Calculated properties

V6Rh7Al16 (space group I4/mmm) | PBE | magnetization M: 0.09 Bohr magnetons per atom
Y3TaCo8 (space group R3m) | optB88-vdW | magnetization M: 0.00 Bohr magnetons per atom
NiWO4 (space group P2/c), -2% biaxial strain in the (010) plane | LAK | magnetization M: 0.33 Bohr magnetons per atom
TiMoTaO6 (space group P-31c), +3% uniaxial strain along [11-20], other dimensions held | PBEsol | magnetization M: 0.33 Bohr magnetons per atom
Ce2Pt4ZnSn3 (space group P-4m2), -0.75% biaxial strain in the (110) plane | PBEsol | magnetization M: 0.17 Bohr magnetons per atom
AgCo4 (space group I4/m), +3% biaxial strain in the (001) plane | r2SCAN | magnetization M: 1.47 Bohr magnetons per atom
MnCo2Ge (space group Fm-3m), +2% biaxial strain in the (111) plane | LDA | magnetization M: 1.25 Bohr magnetons per atom; vs experimental value: unstrained MnCo2Ge (Fm-3m): saturation moment per atom = 1.267 μB (5 K, SQUID magnetometry)
PtCoNi4 (space group Pmmm) | r2SCAN | magnetization M: 0.87 Bohr magnetons per atom